Formula, Symmetry, System, Method, Remark, Result, lab value
ScAlO3 perovskite, Pnma, -, r²SCAN+rVV10, -, calculated least direct gap 5.38 eV, -
rock-salt HfN, Fm-3m, -, PBE0, -, elastic constant C33 626 GPa; elastic constant C44 129 GPa; elastic constant C66 129 GPa, "C44 150 GPa (295 K, neutron scattering)"
Heusler Co₂FeGe, No. 225, -, r2SCAN meta-GGA, -, lattice constant a 5.703 Å, a = 5.743 Å (powder X-ray diffraction)
Bi₇F₁₁O₅, No. 5, -, rVV10, -, volume 15.3 Å³ per atom, "volume 14.85 Å³/atom (293 K, diffraction)"
CsTbCdSe3, Cmcm, -, r²SCANh, 4f levels left out, calculated band gap 3.22 eV, "band gap 2.67 eV (single crystal, (010) face)"
C40 NbSi₂, No. 180, -, vdW-DF2, -, net magnetic moment 0.00 μB per atom, -
Na₃Li(SO₄)₂·6H₂O, No. 161, -, PBE0, -, bulk modulus 31 GPa, -
pyrochlore O₇Sn₂Ta₂, -, structure relaxed at the r²SCAN level, PBE0, -, calculated least direct gap 3.17 eV, -
hexagonal Na₃Sb, No. 194, -, rev-vdW-DF2, -, calculated band gap 0.42 eV, band gap 1.1 eV (α)
B1 PbS, -, -, AM05, -, elastic constant C33 142 GPa; elastic constant C44 20.3 GPa; elastic constant C66 20.3 GPa, C44 24.8 GPa (cubic)
half-Heusler CoSbTi, -, -, vdW-DF3-opt2, -, isotropic shear modulus 77.2 GPa; isotropic Young's modulus 197 GPa; isotropic Poisson's ratio 0.279; elastic constant C11 271 GPa; elastic constant C12 88.2 GPa; elastic constant C13 88.2 GPa, "Young's modulus 196 GPa (half-Heusler, polycrystal, spark plasma sintered, PEM)"
AlB2-type B₂Mn, No. 191, -, optB88-vdW, in its own antiferromagnetic order, net magnetic moment 0.00 μB per atom, "saturation moment per atom 0.0833 μB (AlB2 type, bulk magnetic measurements)"
Si₃Ti₅, No. 193, -, r2SCAN meta-GGA, -, cohesive energy 5.48 eV per atom, -
AgCs₂S₄V, No. 70, -, SCAN, -, calculated band gap 1.64 eV, -
B₅BaKO₉, No. 14, -, DFT (PBE), -, volume 13.0 Å³ per atom, "volume 12.29 Å³/atom (296 K, diffraction)"
BiMn2O5, Pbam, -, PBE0, -, formation energy -1.63 eV per atom, -